{"formula": "Au2AgIn2", "sg": "P3m1", "case": "at 6 GPa", "xc": "PBEsol+D3(BJ)", "DOS near EF (about ±0.2 eV) [states/eV per atom]": 0.347}
{"formula": "rhombohedral C5GeSi6", "sg": "R3", "xc": "PBEsol", "calculated electronic band gap [eV]": 1.38}
{"formula": "orthorhombic Co4NiSi10", "sg": "Immm", "case": "-0.8% biaxial strain parallel to (001)", "xc": "r2SCAN", "calculated electronic band gap [eV]": 0.00}
{"formula": "BrCdI", "case": "freestanding sheet, -0.8% in-plane biaxial strain", "xc": "PBE", "wavenumber of the lowest-lying optical phonon at the Brillouin zone centre (negative if imaginary) [cm⁻¹]": 55.00}
{"formula": "orthorhombic InN4Sc3", "sg": "Cmmm", "case": "+2% strain applied along the [001] axis", "xc": "PBE", "hole effective mass (harmonic mean over directions) [m_e]": 0.417, "strain energy Es [meV atom⁻¹]": 4.768, "uniaxial stress (tension positive) [GPa]": 6.466}
{"formula": "monoclinic silicon", "sg": "C2/m", "case": "+1.2% strain applied along the [100] axis", "xc": "Tersoff (force field)", "average volume per atom [Å³/atom]": 21.1, "experimental value": "unstrained Si (Fd-3m): volume 20.02 Å³/atom (diffraction)"}
{"formula": "ScBN2", "sg": "R3m", "xc": "PBE", "wavenumber of the lowest-lying optical phonon at the Brillouin zone centre (negative if imaginary) [cm⁻¹]": 132.8, "relative permittivity εr (electronic contribution, averaged over directions)": 7.702, "n∞ (orientational average)": 2.775, "birefringence (ne − no)": -0.072}
{"formula": "Na2H2SbCl", "sg": "Pm", "xc": "PW91", "remark": "doubtful: it includes the strain energy of another functional's geometry", "formation energy [eV per atom]": -0.54}